Calculated properties

| Compound | Space group | Theory | Remark | Mean atomic volume [A^3/atom] | measured |
|---|---|---|---|---|---|
| MoO5V | #85 | rev-vdW-DF2 | - | 13.6 | volume 13.30 Å³/atom (diffraction) |
| Hf3Si2 | #127 | PBEsol | - | 17.6 | - |
| Cl4Ta | #12 | B3LYP | - | 62.9 | volume 24.57 Å³/atom (diffraction) |
| smithsonite (ZnCO3) | R-3c | PET-OMat (a learned potential that was trained on PBE), at its own relaxed structure and not DFT's | - | 9.8 | volume 9.39 Å³/atom (diffraction) |
| La2O6S | #15 | AM05 | - | 13.6 | - |
| monoclinic Al2Mo3O12 | - | r2SCAN+D4 | - | 14.8 | - |
| MAX-phase CGeV2 | - | revTPSS | - | 11.6 | - |
| rhombohedral Bi2Se3 | #166 | PBE | - | 31.9 | volume 28.38 Å³/atom (diffraction) |
| half-Heusler BiErPd | - | PBEsol | - | 23.8 | - |
| rhombohedral F3Ga | - | OFR2 | - | 11.4 | volume 11.77 Å³/atom (293 K, diffraction) |
| MoSi2-type CuHf2 | #139 | HSE06+D3 | - | 18.0 | volume 18.64 Å³/atom (diffraction) |
| Cs | #225 | RPBE | - | 132.2 | Cs (Im-3m): volume 110.45 Å³/atom (5 K, diffraction) |
| Co2FeGa | Fm-3m | PBE0 | - | 11.8 | volume 11.80 Å³/atom (diffraction) |
| alpha-GeTe | #160 | rev-vdW-DF2 | - | 27.6 | GeTe (Fm-3m): volume 26.81 Å³/atom (diffraction) |
| Cu2SnS3 | Cc | vdW-DF3-opt2 | - | 20.1 | volume 20.06 Å³/atom (293 K, diffraction) |
| Ce3Ga3Ge2O10S3 | P-62c | RPBE | - | 16.6 | - |
| KI | Fm-3m | AM05 | - | 45.6 | volume 43.78 Å³/atom (diffraction) |
| α-Al2O3 | #167 | PBEsol | - | 8.6 | volume 8.49 Å³/atom (298 K, diffraction) |
| AlGdO3 perovskite | - | vdW-DF-cx | - | 10.4 | volume 10.38 Å³/atom (295 K, diffraction) |
| CoSn-type PbRh | - | r2SCAN-L | - | 21.5 | volume 20.61 Å³/atom (diffraction) |
| Au2Er | #139 | optB86b-vdW | - | 20.1 | volume 19.94 Å³/atom (diffraction) |
| GaPd2Zr | #225 | PBE0 | - | 16.4 | - |
| O6Os2Rb | #227 | BLYP | - | 15.2 | volume 14.34 Å³/atom (2 K, diffraction) |
| Al3Pd2Sm | #191 | B3LYP | - | 18.4 | volume 17.76 Å³/atom (diffraction) |
| ScAu2 | I4/mmm | B3LYP | - | 19.2 | - |
| BiS2Tl | #166 | HSE06 | - | 27.3 | volume 26.59 Å³/atom (295 K, diffraction) |
| rock-salt PbTe | - | HSE06 | - | 34.5 | volume 33.36 Å³/atom (120 K, diffraction) |
| BrIn | #63 | r2SCANh | - | 32.8 | volume 32.67 Å³/atom (diffraction) |
| F3MgNa | #62 | r2SCAN+D3 | - | 10.9 | volume 11.31 Å³/atom (diffraction) |
| AgK2S4V | #70 | PBE | - | 27.4 | volume 26.18 Å³/atom (diffraction) |
| CaP2Zn2 | #164 | LDA | - | 17.9 | volume 19.31 Å³/atom (diffraction) |
| ClFeO | #59 | B3LYP | it relaxed far from the starting structure | 23.4 | volume 16.47 Å³/atom (diffraction) |